Simulation summary

orthorhombic Sr3Al2Ge2 (space group #71) / DFT (PBE) / net magnetic moment μ 0.00 μB per atom
KBe4SbO7 (space group F-43m) / r2SCAN meta-GGA / E_f -2.54 eV atom⁻¹
PtGaAl (space group Cmm2) / r2SCAN meta-GGA / crystal density 9.54 g cm⁻³ / energy above the lowest-energy combination of other phases 44 meV per atom / E_coh per atom 4.80 eV atom⁻¹ / DOS at the Fermi level 0.35 per eV per atom
rhombohedral KTlO2 (space group #166) / AFQMC on cohesion (against r²SCAN) / AFQMC correction to the cohesive energy 0.04 eV atom⁻¹
orthorhombic CaHfO3 (space group #74) / G0W0 with spin-orbit coupling / computed VBM–CBM gap 6.37 eV
orthorhombic Re2MnNiSi2 (space group #40) / r2SCAN meta-GGA / net magnetic moment μ 0.00 μB per atom
rhombohedral MnVReO7 (space group #146) / r²SCAN+U / net magnetic moment μ 0.00 μB per atom
MgCu2-type GdCo2 / r2SCAN meta-GGA / net magnetic moment μ 1.70 μB per atom [experimental value: saturation moment per atom 1.653 μB (saturation magnetization)]
monoclinic K2TlFe3O6 (space group #5) / HSE06 hybrid DFT / computed smallest valence-to-conduction band separation at the same k-point 3.31 eV
monoclinic Co2Ga2O5 (space group #12) / r²SCAN+U / maximum local magnetic moment 2.57 μ_B / net magnetization 0.00 T / energy change from FM to the most stable non-FM ordering -52 meV per magnetic atom
hexagonal VMn2Sb3 (space group #193) / r2SCAN meta-GGA / crystal density 6.69 g cm⁻³ / E_coh per atom 3.35 eV atom⁻¹ / DOS at the Fermi level 0.364 per eV per atom
tetragonal CaLaFeO4 (space group #129) / r²SCAN+U+rVV10 / E_f -2.93 eV atom⁻¹
rhombohedral LiMg2PS (space group #160) / r2SCAN meta-GGA / E_f -1.14 eV atom⁻¹
monoclinic NaAgH2 (space group #15) / HSE06 hybrid DFT / computed VBM–CBM gap 1.69 eV
Ag2FeSnS4 (space group I-42m) / r2SCAN meta-GGA / net magnetic moment μ 0.00 μB per atom
Gd6N3Cl4F5 (space group P-4m2) / r2SCAN meta-GGA / net magnetic moment μ 0.00 μB per atom
triclinic MgScV2O6 (space group #1) / r²SCAN+U / mean atomic volume 10.4 Å^3/atom
hexagonal Rb2Pt3Se4 (space group #191) / HSEsol / mean atomic volume 52.8 Å^3/atom
Rb2SiH6 (space group Fm-3m) / r²SCAN+rVV10 / mean atomic volume 14.4 Å^3/atom
monoclinic SnSi2O5 (space group #15) / r2SCAN meta-GGA / E_f -2.52 eV atom⁻¹
cubic CeB3C3 (space group #223) / DFT (PBE) / mean atomic volume 8.2 Å^3/atom
BaSm2O4 (space group Pnma) / r²SCAN+rVV10 (remark: 4f levels left out) / computed VBM–CBM gap 3.63 eV
TlHgF2 (space group I4/mmm) / r2SCAN meta-GGA / mean atomic volume 19.9 Å^3/atom
rhombohedral YOF (space group R-3m) / HSE06 hybrid DFT / computed VBM–CBM gap 6.65 eV [experimental value: band gap 7.2 eV (powder)]